DFT results

cubic potassium cadmium zinc fluoride (K₂CdZnF₆) (Fm-3m)
functional: r²SCAN
volume: 15 Å³/atom

tetragonal niobium tungsten sulfide (Nb₂W₇S) (P4/nmm)
functional: r2SCAN+rVV10
ΔE_f: -0.2 eV/atom

orthorhombic copper molybdenum chloride (CuMoCl₄) (Cmcm)
functional: r2SCAN+U+rVV10
maximum atomic magnetic moment μ_max: 2.13 Bohr magnetons
saturation magnetisation μ_0M_s: 0.00 T
energy advantage of parallel spin alignment over the best alternative arrangement: -5 meV per magnetic atom

tetragonal sodium manganese antimonide (NaMnSb) (P4/nmm), transition: Néel
functional: PBE force theorem, Monte Carlo
Néel temperature from the magnetic force theorem: 187 K
measured: Néel temperature 380 K (PbFCl type)

monoclinic lithium yttrium scandium oxide (Li₂YScO₄) (P2/c)
functional: r²SCAN
density ρ: 3.87 g/cm3
energy above the convex hull of competing phases: 33 meV/atom
E_coh: 6.01 eV/atom

Sr2TiGeO6 (P4/mmm)
functional: r²SCAN
density ρ: 5.67 g/cm3
energy above the convex hull of competing phases: 31 meV/atom
E_coh: 5.88 eV/atom

Ti2IrAu (Fm-3m)
functional: r²SCAN
density ρ: 12.61 g/cm3
energy above the convex hull of competing phases: 177 meV/atom
E_coh: 5.51 eV/atom
DOS at E_F: 1.11 per eV per atom

monoclinic CoPd₃Sn₄ intermetallic (Pm), no spin
functional: r²SCAN
volume: 19 Å³/atom

AuCu3-type Tl₃La
functional: r²SCAN
ΔE_f: -0.4 eV/atom
measured: formation enthalpy -43.27 kcal/mol (AuCu3 type, 298 K, DTA)

cubic TaZnLaSrO₆ (F-43m)
functional: DD-r2SCANH with spin-orbit coupling
calculated E_g: 5.6 eV

monoclinic gadolinium magnesium manganese oxide (Gd₂MgMnO₆) (P2₁/c)
functional: PBE
ΔE_f: -2.8 eV/atom

spinel tricobalt tetrasulfide
functional: r²SCAN
volume: 15 Å³/atom
measured: volume 14.91 Å³/atom (diffraction)

monoclinic barium tellurite (P2₁/m)
functional: PBE0
calculated smallest direct gap: 4.61 eV
density ρ: 5.52 g/cm3
energy above the convex hull of competing phases: -31 meV/atom
measured: smallest direct gap 3.8 eV (powder, diffuse reflectance)

trigonal lutetium aluminum fluoride (LuAl₂F₉) (P-3m1)
functional: r²SCAN
volume: 14 Å³/atom

CsMgAsO4 (P21/c)
functional: r²SCAN
ΔE_f: -2.1 eV/atom

orthorhombic gadolinium osmium boride (GdOs₂B₂) (Fddd)
functional: r²SCAN
maximum atomic magnetic moment μ_max: 7.00 Bohr magnetons
saturation magnetisation μ_0M_s: 1.11 T
unsigned degree of spin polarisation at E_F: 15 %
energy advantage of parallel spin alignment over the best alternative arrangement: 3 meV per magnetic atom